DFT results

formula, space group, system, measured, method, volume per atom [Å³/atom]
r-BN, "R3m, no. 160", pressure: 1 GPa, BN (F-43m) at ambient pressure: volume 5.91 Å³/atom (diffraction), rev-vdW-DF2, 8.6